First-principles data

Sr₃CdF₈ (Pm3̄m)
functional: PBE
calculated band gap Eg: 4.74 eV

CrB-type vanadium monoboride, under biaxial strain of -0.75% in the (001) plane
functional: PBE
calculated band gap Eg: 0.00 eV
experiment: unstrained VB (Cmcm): band gap = 0 eV (metallic, no gap)

ZnSe (zinc selenide) (P6₂22)
functional: PBE0@PBE
calculated band gap Eg: 2.32 eV
experiment: ZnSe (F-43m): band gap = 2.67 eV (300 K, direct)

CuAu-ordered InGaSb₂ (P4̄m2), [110] axis strained uniaxially by -2%
functional: SCAN
calculated band gap Eg: 0.00 eV
experiment: unstrained Ga0.5In0.5Sb (alloy, F-43m): band gap = 0.34 eV

CrCoSeTe, sheet
functional: revPBE
remark: doubtful
calculated band gap Eg: 0.00 eV

rutile (titanium dioxide), +5.4% [110]/[001] shear strain
functional: vdW-DF
calculated band gap Eg: 1.73 eV
experiment: unstrained TiO2 (rutile, P42/mnm): band gap = 3.05 eV (approximate)

Y₂GeSiO₇ (Cm)
functional: HSEsol
calculated band gap Eg: 6.20 eV

wurtzite beryllium telluride, under biaxial strain of -0.75% in the (0001) plane
functional: vdW-DF-C09
calculated band gap Eg: 2.82 eV
experiment: unstrained BeTe (zinc blende, F-43m): band gap = 2.8 eV (300 K, indirect, optical reflection)

Hf₃N₄ (hafnium(IV) nitride) (Fd3̄m)
functional: HSE06@PBE
calculated band gap Eg: 2.00 eV
experiment: Hf3N4 (cubic Th3P4 type, I-43d): band gap = 1.8 eV (nearly direct; spectroscopy combined with theory, soft X-ray spectroscopy)

Mg₂STe (P3m1)
functional: WC
calculated band gap Eg: 1.34 eV

SrCaTi2O6 (Cmcm)
functional: PW91
calculated band gap Eg: 2.06 eV

HfTiSe₂Te₂, isolated sheet
functional: HSE03
calculated band gap Eg: 0.00 eV

rock-salt silver chloride
functional: GW (G₀W₀@PBE)
calculated band gap Eg: 2.22 eV
experiment: band gap = 3.2 eV (298 K)

HfZrO4 (P-4m2)
functional: GW (G₀W₀@PBE)
calculated band gap Eg: 5.85 eV

NaAuRe₂O₈ (I4̄)
functional: r2SCAN
calculated band gap Eg: 1.66 eV

Fe₅CuSe₆ (R3̄), biaxially strained by +1.5% in the (0001) plane, cell otherwise fixed
functional: PBEsol
calculated band gap Eg: 0.00 eV

LaNbO₄ (lanthanum niobate) (P4̄m2)
functional: HSE06@PBE
calculated band gap Eg: 3.43 eV
experiment: LaNbO4 (C2/c): optical gap = 4.35 eV (from a fit that allows for excitons, at an unstated temperature, by diffuse reflectance, on a powder)

SiO2 (P6422), +2.4% uniaxial strain along [1-100]
functional: HSE06@PBE
calculated band gap Eg: 7.32 eV
experiment: unstrained SiO2 (phase not stated): band gap = 8.6 eV (bulk)

AuTe₂I (Pmma), +3% [010]/[100] shear strain
functional: PBEsol
calculated band gap Eg: 0.00 eV

Ga8P7Sb (Cm)
functional: HSE06@PBE
calculated band gap Eg: 0.95 eV

Ga₄PAs₃ (P3m1)
functional: revPBE
calculated band gap Eg: 0.33 eV
experiment: Ga4PAs3 (alloy, F-43m): band gap = 1.72 eV (film, photoluminescence)

SnO (tin monoxide), isolated sheet, under an in-plane biaxial strain of -1.6%
functional: HSE06@PBE
calculated band gap Eg: 3.22 eV

Mg5Zn2O7 (C2/m)
functional: HSE03
calculated band gap Eg: 4.36 eV

FeCoF4 (Cmmm), -1.6% uniaxial strain along [010]
functional: vdW-DF-C09
calculated band gap Eg: 0.00 eV

Mg₃P₂ (magnesium phosphide) (P3̄m1)
functional: PBEsol
calculated band gap Eg: 1.12 eV
experiment: Mg3P2 (Ia-3): band gap = 1.6 eV (approximate value)

HfCd2 (Fd-3m), on the lattice of HfZn2
functional: PBEsol
calculated band gap Eg: 0.00 eV

ScInN₂ (P3̄m1)
functional: HSEsol
calculated band gap Eg: 1.70 eV

Li₃PbGaTe₄ (P4̄3m)
functional: GW (G₀W₀@PBE)
calculated band gap Eg: 0.93 eV

monoclinic lithium zirconate, under biaxial strain of +3% in the (001) plane
functional: HSE06@PBE
calculated band gap Eg: 5.84 eV
experiment: unstrained Li2ZrO3 (C2/c): smallest direct gap = 5.5 eV (powder, UV-vis diffuse reflectance)

Sn₂Ge₃Si₃ (Cm), [100] axis strained uniaxially by +2%
functional: GLLB-SC
calculated band gap Eg: 0.32 eV

cubic perovskite CaMoO₃ (Pm3̄m), at p = 6 GPa
functional: PBEsol
calculated band gap Eg: 0.00 eV

C (Fd-3m), +3% biaxial strain in the (110) plane, other dimensions held
functional: GFN1-xTB (tight binding)
calculated band gap Eg: 5.28 eV
experiment: unstrained C (diamond, Fd-3m): band gap = 5.5 eV